Simulation summary

ordered Mg₀.₅Hg₀.₅S (space group No. 122), Sᵢ⁰, 40-atom supercell | HSE06 hybrid DFT | calculated largest E_g near the Fermi energy: 1.939 eV | calculated energy separation between the highest filled and lowest empty states: 1.939 eV
GeS₂ (space group No. 43), Se_S (site 1 of 3), 1-in-24 replacement | DD-r²SCANH | calculated largest E_g near the Fermi energy: 4.284 eV | calculated energy separation between the highest filled and lowest empty states: 4.284 eV; vs observed: undoped GeS2 (phase not stated): band gap 3.4 eV
chalcopyrite MgSiP2 (space group I-42d) | GW (G0W0@r²SCAN) | calculated largest E_g near the Fermi energy: 1.972 eV | calculated energy separation between the highest filled and lowest empty states: 1.972 eV; vs observed: band gap 2.34 eV (chalcopyrite, UV-vis-NIR transmittance)
Ga3AlAs4 (space group R3m), Pb substituting for Al (site 2 of 2), 1 in 6 | HSE12s (remark: doubtful: differences from other cells or methods may come from unequal k-meshes, smearings or other settings) | calculated largest E_g near the Fermi energy: 0.797 eV | net spin magnetic moment per cell: 1 Bohr magnetons | largest local magnetic moment (spin contribution): 0.104 Bohr magnetons; vs observed: Ga0.75Al0.25As (alloy, F-43m): band gap 1.81 eV (film, 300 K, direct, reflectivity)
ordered Cd₀.₇₅Zn₀.₂₅Te (space group No. 115), Ag_Cd (site 1 of 2), 1-in-12 replacement | HSE06 hybrid DFT | calculated largest E_g near the Fermi energy: 1.491 eV | calculated energy separation between the highest filled and lowest empty states: 0.000 eV
wurtzite ZnSe (space group No. 186) | DD-r²SCANH | calculated largest E_g near the Fermi energy: 2.890 eV | calculated energy separation between the highest filled and lowest empty states: 2.890 eV; vs observed: band gap 2.83 eV (wurtzite, 300 K, direct)
B4PAsSb2 (space group R3m), neutral Sb vacancy (site 2 of 2), 32-atom cell | DD-RSH-CAM | calculated largest E_g near the Fermi energy: 0.320 eV | calculated energy separation between the highest filled and lowest empty states: 0.320 eV | net spin magnetic moment per cell: 1 Bohr magnetons | largest local magnetic moment (spin contribution): 0.331 Bohr magnetons
ordered Sn₀.₂₅Si₀.₇₅ (space group No. 115) | rSCAN | calculated largest E_g near the Fermi energy: 0.390 eV | calculated energy separation between the highest filled and lowest empty states: 0.390 eV
HgLiFrS₂ (space group No. 119) | HSE06 hybrid DFT | calculated largest E_g near the Fermi energy: 2.066 eV | calculated energy separation between the highest filled and lowest empty states: 2.066 eV
NaICl₂ (space group No. 194), Se_I, 1-in-8 replacement | GGA-PBEsol | calculated largest E_g near the Fermi energy: 0.711 eV | calculated energy separation between the highest filled and lowest empty states: 0.000 eV
Sn₄HfS₉Se, Se_S⁰ (site 3 of 9) in a sheet, 30-atom supercell | optB88-vdW | calculated largest E_g near the Fermi energy: 0.566 eV | calculated energy separation between the highest filled and lowest empty states: 0.566 eV
Cu3PS4 (space group Pmn21), Te substituting for Cu (site 1 of 2), 1 in 12 | mBJ | calculated largest E_g near the Fermi energy: 0.632 eV | calculated energy separation between the highest filled and lowest empty states: 0.632 eV
titanite-type CaGe₂O₅ (space group No. 15), Bi_Ge (4-fold site), 1-in-8 replacement | r²SCANh | calculated largest E_g near the Fermi energy: 1.177 eV | calculated energy separation between the highest filled and lowest empty states: 0.797 eV | net spin magnetic moment per cell: 1 Bohr magnetons | largest local magnetic moment (spin contribution): 0.220 Bohr magnetons
GaSBr (space group Pmn21) | HSE06+D3 | calculated largest E_g near the Fermi energy: 3.392 eV | calculated energy separation between the highest filled and lowest empty states: 3.392 eV
Zn₅MgS₃Te₃ (space group No. 156) | r2SCAN meta-GGA | calculated largest E_g near the Fermi energy: 0.937 eV | calculated energy separation between the highest filled and lowest empty states: 0.937 eV
Mg2GeO4 (space group Fd-3m) | vdW-DF3-opt2 | calculated largest E_g near the Fermi energy: 3.111 eV | calculated energy separation between the highest filled and lowest empty states: 3.111 eV; vs observed: Mg2GeO4 (spinel, Fd-3m): optical gap 5.1 eV (film, spectroscopic ellipsometry)